compound & symmetry & observed & functional & result \\
\hline
CoBr2 & P-3m1 & formation enthalpy -220.9 kJ/mol (C6, 298 K) & HSEsol & formation energy from the elements -0.92 eV per atom \\
disodium octaborate & P2$_1$/c & volume 10.70 Å³/atom (diffraction) & LAK & mean atomic volume 10.3 Å3/atom \\
Pd2Si & P-62m & a = 6.496 Å (Fe2P type (C22), Pd-rich limit) & r2SCAN+rVV10 & cell length a 6.450 Å; c-axis length 3.490 Å \\
orthorhombic europium(III) fluoride & - & a = 6.616, b = 7.013, c = 4.392 Å (diffraction, on the paper's own axes) & optB86b-vdW & cell length a 6.651 Å; b-axis length 7.041 Å; c-axis length 4.379 Å \\